When La2RuMnSi2 in P-4m2 is calculated with PBE, the calculated band-gap energy is 0.0 eV.

When a sheet of HfSSe in Cm (1 layer) is calculated with PBE0@PBE, the calculated band-gap energy is 2.3 eV.

When TiZrBa2O6 in No. 225 is calculated with HSE06, the calculated band-gap energy is 3.8 eV. In the lab, TiZrBa2O6 (alloy, Pm-3m) shows a band gap of 3.3 eV (diffuse reflectance).

We ran PBE0@PBE on ZnCd3S4 in No. 8 and found that its calculated band-gap energy is 3.0 eV.

When Sn2S3Se in No. 26 is calculated with PBE0@PBE, the calculated band-gap energy is 2.1 eV.

When the (11-20) face of MoHfN2 in No. 187 (5.5 Å thick film) is calculated with r2SCAN, the calculated band-gap energy is 0.0 eV.

We ran r2SCAN on the (001) face of Sn4Pt in No. 68 (9.8 Å thick film) and found that its calculated band-gap energy is 0.0 eV. When bulk Sn4Pt (orthorhombic Sn4Pt type, Ccce) is measured, the band gap is 0 eV (metallic, no gap).

We ran HSE06@PBE on the (111) face of cubic diamond (carbon) (film thickness: 22.6 Å, termination: H) and found that its calculated band-gap energy is 3.2 eV. As measured, bulk C (diamond, Fd-3m) has a band gap of 5.5 eV.

We ran HSEsol on the (110) face of beta-thorium tetrachloride (14.9 Å thick film) (remark: doubtful: the k-points may have missed a band edge, or a crossing of bands) and found that its calculated band-gap energy is 5.3 eV.

We ran r2SCAN on an atomically thin sheet of ZrHf2S4Te2 in No. 12 (layer count 2) and found that its calculated band-gap energy is 0.7 eV.

We ran PBE0@PBE on Ga2In2P3As in No. 38 and found that its calculated band-gap energy is 2.1 eV.

When an atomically thin sheet of Ga2TeSe in No. 160 (layer count 3) is calculated with PBEsol+D3, the calculated band-gap energy is 0.6 eV. In experiments on GaTe0.5Se0.5 (alloy, monoclinic, C2/m), the band gap is 1.8 eV (nanostructure, photoluminescence).

When Si3GeCSn in No. 8 is calculated with PBE, the calculated band-gap energy is 0.0 eV.

We ran LDA on zinc blende SiGe and found that its calculated band-gap energy is 0.5 eV. Experiment gives Si0.5Ge0.5 (alloy, amorphous) an optical gap of 1.45 eV (film, hydrogenated a-Si,Ge:H, about 50 at.% Ge, glow discharge, Tauc plot).

When the (11-20) face of AlY2ScO6 in No. 187 (5.3 Å thick film) is calculated with r²SCAN+D3(BJ), the calculated band-gap energy is 3.5 eV.

We ran HSE06@PBE on tetragonal zirconia and found that its calculated band-gap energy is 6.1 eV. When it is measured, the band gap is 5.8 eV (tetragonal).

When the (100) face of GaPSe4 in No. 82 (6.0 Å thick film) is calculated with HSE06@PBE, the calculated band-gap energy is 2.5 eV.

When the (100) face of niobium arsenide in No. 109 (6.9 Å thick film) is calculated with HSE06, the calculated band-gap energy is 0.0 eV. Measurements on bulk NbAs (I41md) find a band gap of 0 eV (metallic, no gap).

We ran PBE+D3(BJ) on the (100) face of Al4GaP5 in No. 44 (7.8 Å thick film) and found that its calculated band-gap energy is 1.5 eV.

We ran PBEsol on the (110) face of indium disilicate in No. 12 (5.2 Å thick film) and found that its calculated band-gap energy is 2.1 eV.

We ran PBE on the (11-20) surface of YSeH in P-6m2 (9.5 Å film) and found that its calculated band-gap energy is 1.7 eV.

We ran optB86b-vdW on an atomically thin sheet of rhombohedral molybdenum disulfide (layer count 3) and found that its calculated band-gap energy is 1.0 eV.

When an atomically thin sheet of GaInSe2 is calculated with r2SCAN, the calculated band-gap energy is 1.9 eV.

When ScHfCu2 in P4/mmm is calculated with revPBE, the calculated band-gap energy is 0.0 eV.